Ti5P3H (space group P63/mcm) by DFT (r2SCAN) => crystal density 4.80 g cm⁻³, energy above the convex hull of competing phases 26 meV per atom, E$_{coh}$ 5.12 eV/atom, DOS(E$_{F}$) 0.60 per eV per atom
orthorhombic Al$_{3}$FO$_{4}$ (space group Cmcm) by DFT (r2SCAN) => total magnetic moment per atom 0.0 Bohr magnetons per atom
monoclinic Se$_{2}$W (space group C2/m) by DFT (PBE) => crystal density 7.46 g cm⁻³, energy above the convex hull of competing phases 92 meV per atom, E$_{coh}$ 5.01 eV/atom, DOS(E$_{F}$) 0.15 per eV per atom [expt.: Se2W (P63/mmc): cohesive energy 5.13 eV per atom (heats of formation); Se2W (hexagonal, P63/mmc): density 9 g/cm³]
rhombohedral F$_{6}$LiNb (space group R$\bar{3}$) by hybrid DFT (HSE06) => calculated electronic band gap 7.6 eV
FeCO3 (space group C2/c) by r2SCAN+U+rVV10 => crystal density 3.98 g cm⁻³, energy above the convex hull of competing phases -108 meV per atom [expt.: FeCO3 (siderite, R-3c): density 3.96 g/cm³ (specific gravity)]
rhombohedral Fe$_{2}$MnO$_{6}$Tc (space group R32) by r2SCAN+U => formation energy from the elements -1.8 eV/atom
monoclinic MnNi$_{4}$O$_{5}$ (space group C2/m) by r2SCAN+U => highest magnetic moment on any atom 4.18 μ_B, magnetic polarization J 0.00 T, min(E$_{non}$-FM) − E$_{FM}$ -100 meV per magnetic atom
Fe3RhN (space group P4/mmm) by DFT (r2SCAN) => highest magnetic moment on any atom 3.03 μ_B, magnetic polarization J 2.13 T, magnitude of the spin polarization at the Fermi level 53 %, min(E$_{non}$-FM) − E$_{FM}$ 49.1 meV per magnetic atom [expt.: Fe3RhN (Pm-3m): net moment 1.66 μB/atom (from the saturation magnetisation)]